{"compound": "Ce3GaN", "space_group": "Pm-3m", "method": "HISS", "density of states within about 0.2 eV of the Fermi level [states/eV per atom]": 0.322, "spin polarisation near the Fermi level [%]": -2.70, "largest spin moment on one atom [μB]": 0.971}
{"compound": "MgAlSiN3", "space_group": "P21, monoclinic", "method": "vdW-DF-cx", "electron effective mass [electron masses]": 0.35}
{"compound": "TaTi2Mo3", "space_group": "P4/mmm, tetragonal", "method": "DFT-r2SCAN", "density of states within about 0.2 eV of the Fermi level [states/eV per atom]": 1.498, "Drude plasma energy (mean over directions) [eV]": 7.354, "Drude plasma energy (in the basal plane) [eV]": 7.528, "Drude plasma energy (along c) [eV]": 6.995, "resistivity times mean free path, ρλ (mean over directions) [10⁻¹⁶ Ω m²]": 4.795, "resistivity times mean free path, ρλ (in the basal plane) [10⁻¹⁶ Ω m²]": 4.484}
{"compound": "ordered NdNiGe0.5Si0.5", "space_group": "P-6m2, hexagonal", "method": "r²SCAN+SOC", "density of states within about 0.2 eV of the Fermi level [states/eV per atom]": 0.862, "largest spin moment on one atom [μB]": 2.779, "largest orbital moment on one atom, in size [μB]": 0.603}
{"compound": "SnS2 (stannic sulfide)", "space_group": "Pnnm, orthorhombic", "method": "WC", "computed smallest direct gap [eV]": 0.510, "observed": "SnS2 (P-3m1): smallest direct gap 2.88 eV (optical measurement)"}
{"compound": "Ni2Zn2Ge", "space_group": "P-3m1", "method": "SevenNet-0 (machine-learned potential)", "remark": "without LO-TO splitting", "highest zone-center phonon [cm⁻¹]": 241}
{"compound": "KSmSe2", "space_group": "R-3m, rhombohedral", "system": "at 0.5 GPa", "method": "SCAN+rVV10", "magnetic moment [μB per atom]": 1.25}
{"compound": "HfTiNbC3", "space_group": "I4mm, tetragonal", "method": "r²SCAN+D3(BJ)+SOC", "formation energy [eV per atom]": -0.97}
{"compound": "SrPtAs", "space_group": "P63/mmc", "method": "DFT-HSE06", "computed band gap [eV]": 0.00, "observed": "band gap 0 eV (a metal, no gap)"}
{"compound": "Nb2Al", "space_group": "I4/mmm, tetragonal", "method": "MACE-MPA-0 (machine-learned potential)", "formation energy [eV per atom]": -0.18}
{"compound": "Cu2GeS2Se", "space_group": "Imm2", "system": "+0.5% biaxial strain in the (001) plane", "method": "MACE-MPA-0 (machine-learned potential)", "volume [Å³ per atom]": 19.8}
{"compound": "SrZn2Cl5F", "space_group": "Cm, monoclinic", "method": "DFT-r2SCAN", "remark": "doubtful", "hole mass (harmonic mean over directions) [m_e]": 2.895}
{"compound": "HfTi2SiC4", "space_group": "P3m1, trigonal", "method": "DFT-PBEsol", "electron effective mass [electron masses]": 0.61}
{"compound": "Li2CdGeSe2Te2", "space_group": "Fmm2, orthorhombic", "system": "+1% biaxial strain in the (010) plane", "method": "PET-OMat-S+D3(BJ) (machine-learned potential)", "lowest optical phonon at the zone centre (negative if imaginary) [cm⁻¹]": 37.67}
{"compound": "Cs3At2IBr3Cl3", "space_group": "Cm, monoclinic", "system": "on the lattice of Fr3At2IBr3Cl3", "method": "M11", "computed band gap [eV]": 7.67}
{"compound": "ordered Mg0.5Zn0.5PbBr4", "space_group": "C2/m, monoclinic", "system": "-4.5% uniaxial strain along [010]", "method": "r²SCAN+rVV10", "computed band gap [eV]": 2.74}
{"compound": "CsNO3 (caesium nitrate)", "space_group": "R3m, rhombohedral", "method": "DFT-HSE06", "formation energy [eV per atom]": -1.01, "observed": "CsNO3 (II, P31): formation enthalpy -494.2 kJ/mol (298 K)"}
{"compound": "Ca2GeS3", "space_group": "P-3m1", "method": "MS1", "formation energy [eV per atom]": -1.54}
{"compound": "ordered Ge0.2Si0.8C", "space_group": "R3m, rhombohedral", "method": "AM05", "remark": "doubtful: it includes the strain energy of another functional's geometry", "formation energy [eV per atom]": -0.11}
{"compound": "CuAuZnPbSe4", "space_group": "I-4, tetragonal", "method": "DFT-r2SCAN", "remark": "without LO-TO splitting", "highest zone-center phonon [cm⁻¹]": 202}
{"compound": "CrAlCl6", "space_group": "R-3", "method": "HSE12s", "magnetic moment [μB per atom]": 0.38}
{"compound": "CsRb3Co2O4", "space_group": "Amm2", "method": "DFT-HSE06", "formation energy [eV per atom]": -1.30}
{"compound": "In4Co4BiSb3", "space_group": "P-43m, cubic", "method": "DFT-HSE06", "bulk modulus [GPa]": 99}
{"compound": "1T-MnO2", "space_group": "P-3m1", "method": "r²SCAN+rVV10", "volume [Å³ per atom]": 10.4, "observed": "MnO2 (P42/mnm): volume 9.25 Å³/atom (diffraction)"}
{"compound": "ordered Sr2Sb0.5As0.5", "space_group": "P4/mmm, tetragonal", "method": "PET-OMat-S (machine-learned potential)", "lowest optical phonon at the zone centre (negative if imaginary) [cm⁻¹]": 53.02}
{"compound": "Au", "space_group": "Fm-3m", "method": "optB86b-vdW", "density of states within about 0.2 eV of the Fermi level [states/eV per atom]": 0.288, "mean Fermi velocity [10⁵ m/s]": 13.37, "Drude plasma energy (mean over directions) [eV]": 8.870, "resistivity times mean free path, ρλ (mean over directions) [10⁻¹⁶ Ω m²]": 8.473, "observed": "plasma energy 9 eV"}
{"compound": "KNa2TlBrCl3", "space_group": "Pm, monoclinic", "system": "-3% biaxial strain in the (001) plane", "method": "DFT-HSE06", "lowest optical phonon at the zone centre (negative if imaginary) [cm⁻¹]": 46.25}
{"compound": "A15 V3Pt", "space_group": "Pm-3n", "method": "mBEEF", "density of states within about 0.2 eV of the Fermi level [states/eV per atom]": 1.343}
{"compound": "SrMgPCl", "space_group": "P3m1, trigonal", "method": "DFT-PBEsol", "formation energy [eV per atom]": -1.46}
{"compound": "MgCaO2", "space_group": "R-3m, rhombohedral", "system": "-1.6% biaxial strain in the (0001) plane", "method": "r²SCAN+D3(BJ)", "static dielectric constant": 11.5}
{"compound": "Sc3CoIn2", "space_group": "P4/mmm", "method": "DFT-HSE06", "formation energy [eV per atom]": -0.58}
{"compound": "WTa2V3C3", "space_group": "P3m1", "method": "DFT-PBEsol", "lowest optical phonon at the zone centre (negative if imaginary) [cm⁻¹]": 62.40, "resistivity from phonons at 300 K (in the basal plane) [μΩ cm]": 24.59, "resistivity from phonons at 300 K (along c) [μΩ cm]": 19.59, "electron-phonon coupling constant λ": 0.236, "electrons' mean free path at 300 K [nm]": 8.844}